r2SCAN+rVV10 run on YPdF6 [P-1] finished: volume = 14.0 Å^3/atom
r2SCAN+U run on Sr3CuMnO6 [C2/c] finished: volume = 13.2 Å^3/atom
r2SCAN meta-GGA run on Al3Pd2La5 [Cmcm, #63] finished: volume = 27.2 Å^3/atom
r2SCAN meta-GGA run on L21 SnMnNi2 finished: volume = 13.6 Å^3/atom [observed: volume 13.85 Å³/atom (diffraction)]
PBE0 run on YAgF4 [P4/mmm] finished: volume = 14.5 Å^3/atom
OFR2 run on Pt3Rh [I4/mmm, #139] finished: volume = 14.7 Å^3/atom
r2SCAN+rVV10 run on Sb2I2F11 [C2] finished: volume = 17.2 Å^3/atom
r2SCAN meta-GGA run on Sc4GeTe3 [Cmmm, #65] finished: volume = 24.5 Å^3/atom
r2SCAN+rVV10 run on TiK3S3 [C2/m, #12] finished: volume = 28.2 Å^3/atom
r2SCAN meta-GGA run on MgLiGe [C2/c, #15], treated as non-magnetic finished: volume = 17.4 Å^3/atom
r2SCAN+rVV10 run on GaSiS3 [P-31m, #162] finished: volume = 19.9 Å^3/atom
r2SCAN meta-GGA run on Mg3SbN [Pm-3m] finished: volume = 16.5 Å^3/atom
r2SCAN meta-GGA run on AlAsO3 [Pnma, #62] finished: volume = 9.8 Å^3/atom
r2SCAN meta-GGA run on LiKSi2O5 [P21, #4] finished: volume = 13.1 Å^3/atom [observed: volume 12.99 Å³/atom (150 K, diffraction)]
r2SCANh run on GaAsO4 [Cmmm] finished: volume = 9.4 Å^3/atom [observed: GaAsO4 (P3121): volume 13.63 Å³/atom (293 K, diffraction)]
r2SCAN meta-GGA run on monoclinic BaIrO3 [C2/m] finished: volume = 14.0 Å^3/atom [observed: BaIrO3 (Pm-3m): volume 13.79 Å³/atom (diffraction)]
r2SCAN+rVV10 run on Gd2H4S [R-3m, #166] finished: volume = 12.2 Å^3/atom
r2SCAN meta-GGA run on TmOF [P21/c, #14] finished: volume = 13.3 Å^3/atom
HSE06+D3 run on Ga2S5 [C2/c, #15] finished: volume = 20.8 Å^3/atom
HSE06 hybrid DFT run on Cu3Ga3SiSe8 [P-4] finished: volume = 22.8 Å^3/atom
r2SCAN meta-GGA run on TaHfN2 [Pbcm, #57] finished: volume = 11.1 Å^3/atom
r2SCAN meta-GGA run on Mo2Fe2MgO8Cl2 [C2/m, #12] finished: volume = 16.4 Å^3/atom
r2SCANh run on Be2MgN2 [P-3m1, #164] finished: volume = 7.5 Å^3/atom [observed: volume 7.70 Å³/atom (diffraction)]
r2SCAN+U run on MoIn3O7 [P21, #4] finished: volume = 12.1 Å^3/atom
r2SCAN meta-GGA run on InZnAg3 [P21/m, #11] finished: volume = 17.6 Å^3/atom
r2SCAN+rVV10 run on CdHgMg2S4 [I-42m, #121] finished: volume = 23.8 Å^3/atom
r2SCAN+rVV10 run on ordered InAs0.25P0.75 [I-42m, #121] finished: volume = 26.1 Å^3/atom
HSE06+D3 run on InO2H [Pmn21, #31] finished: volume = 9.8 Å^3/atom [observed: volume 9.80 Å³/atom (diffraction)]
r2SCAN meta-GGA run on Sn3Pd7Mn2 [I4/mmm, #139] finished: volume = 16.2 Å^3/atom
r2SCAN meta-GGA run on Ruddlesden-Popper MnCa2O4 [I41/acd, #142] finished: volume = 11.5 Å^3/atom
HSE06 hybrid DFT run on LuAlB2O6 [R-3, #148] finished: volume = 9.5 Å^3/atom
r2SCAN+rVV10 run on zinc-blende BeSe finished: volume = 17.2 Å^3/atom